Calculated properties

According to DFT (LDA), the (100) surface of SrAg2Sn2 (space group I4/mmm) (9.2 Å film) has a surface energy per unit area of 0.89 J/m². At the DFT-PBE level, monoclinic AlN4Sc2Y (space group C2, no. 5) shows a theoretical largest eigenvalue gap in the neighborhood of the Fermi level of 0.318 eV and a theoretical energy of the lowest unoccupied state relative to the highest occupied state of 0.318 eV. At the r2SCAN+SOC level, a (001) slab of orthorhombic Ge3Y (space group Cmcm, no. 63) (t_film = 9.7 Å) shows a work function Φ of 4.09 eV. According to rSCAN, a (10-10) slab of wurtzite AsGa (t_film = 10.4 Å) (remark: doubtful: it includes the strain energy of another functional's geometry) has a surface energy per unit area of 0.61 J/m². Experimentally, AsGa (F-43m) has a surface energy of 0.87 J/m² ((110) face, fracture energy, fracture experiments). At the DFT-PBE level, a (110) slab of InSb (t_film = 11.7 Å) shows a mean nearest-neighbour (NN) spacing of 2.860 angstrom, a film thickness (nucleus to nucleus) of 9.932 angstrom and a closest atom–atom distance of 2.841 angstrom. According to r2SCAN+rVV10, rhombohedral BiGeSbTe4 (space group R3m, no. 160) has a hole effective mass (harmonic mean over directions) of 0.059 m_0. At the SevenNet-0 (machine-learned potential) level, a neutral C vacancy in trigonal CHfNZr (space group P3m1, no. 156) (supercell size: 36 atoms, reference: pure elements) shows an E_form of 1.64 eV. At the DFT-r2SCAN level, a (001) slab of B19 IrMo (space group Pmma, no. 51) (t_film = 19.2 Å) shows a mean nearest-neighbour (NN) spacing of 2.706 angstrom, a film thickness (nucleus to nucleus) of 17.43 angstrom and a closest atom–atom distance of 2.683 angstrom. At the DFT (LDA) level, a neutral C interstitial in rhombohedral Sb (space group R-3m) (32-atom cell) shows an electronic density of states near the Fermi level (within about 0.4 eV) of 0.348 states/eV per atom. According to rev-vdW-DF2, chalcopyrite As2SnZn has a cell volume per atom of 26.5 A^3/atom. Experiment gives it a volume of 25.04 Å³/atom (diffraction). According to DFT-PBEsol, trigonal As3O12Pb2Sb (space group P312, no. 149) has a theoretical bandgap energy of 1.94 eV. At the DFT-HSE06 level, a freestanding sheet of 3R-InSe (2L) shows an EA of 4.28 eV. Experiment gives InSe (layered, R3m) an electron affinity of 4.45 eV (few layers). At the PBE+D3(BJ) level, a freestanding sheet of trigonal SSeTi (space group P3m1, no. 156) (2L) (remark: doubtful) shows a work function Φ of 5.51 eV. According to DFT-PBEsol, tetragonal AlCdGaSe4 (space group I-4, no. 82) has a hole effective mass (harmonic mean over directions) of 0.312 m_0, a polycrystalline shear modulus in the Voigt-Reuss-Hill approximation of 20.40 GPa, a Hill-averaged Young's modulus of 51.67 GPa, an elastic stiffness coefficient c11 of 54.67 GPa, an elastic stiffness coefficient c12 of 24.02 GPa and an elastic stiffness coefficient c13 of 30.74 GPa. According to DFT-PBE, a (11-20) surface slab of AlBN2 (approximately 8 Å thick, {110} in cubic notation, with antimony replacing the outermost aluminum) has a theoretical bandgap energy of 2.56 eV. At the DFT-PBEsol level, a neutral interstitial Cu atom in triclinic O3SiZn (space group P-1, no. 2) (supercell size: 30 atoms, reference: pure elements) shows an E_form of 3.55 eV. According to DFT-HSE06, cubic CoCs3F6 (space group Fm-3m, no. 225) (remark: not the ground state) has a largest single-site spin moment (m_max) of 3.219 μB. At the DFT-r2SCAN level, orthorhombic Cd3S2Te2Zn (space group Cmm2, no. 35) shows a length of lattice vector a of 8.592 angstrom, a unit-cell edge length b of 8.715 angstrom and a c of 6.060 angstrom. At the PBE+D3(BJ) level, a neutral S vacancy in 1T-TiS2 (space group P-3m1) (under +3% of biaxial strain in the (0001) plane, 27-atom cell, S-rich) shows an E_form of 2.13 eV. At the DFT-PBE level, a sheet of BP shows an EA of 4.23 eV. According to DFT-PBE, cubic PRh2 (space group Fm-3m, no. 225) has a length of lattice vector a of 5.543 angstrom. Measurements on PRh2 (Fm-3m) find a = 5.51 Å (fluorite type). At the DFT (LDA) level, a (111) surface slab of Au (thickness t ≈ 12 Å) shows an electronic density of states near the Fermi level (within about 0.2 eV) of 0.304 states/eV per atom. According to DFT-r2SCAN, hexagonal Al3Ni2PdY3 (space group P-6, no. 174) has a density of 5.658 g/cc, a mean nearest-neighbour (NN) spacing of 2.696 angstrom, a length of lattice vector a of 7.032 angstrom, a c of 3.917 angstrom, a Ni–neighbour distance averaged over the 6 closest atoms of 2.672 angstrom and a Pd–neighbour distance averaged over the 6 closest atoms of 2.862 angstrom. According to DFT-PBE, Al2InGa3N6 (space group C2/m) has an In–neighbour distance averaged over the 6 closest atoms of 2.239 angstrom and an Al–neighbour distance averaged over the 6 closest atoms of 2.098 angstrom.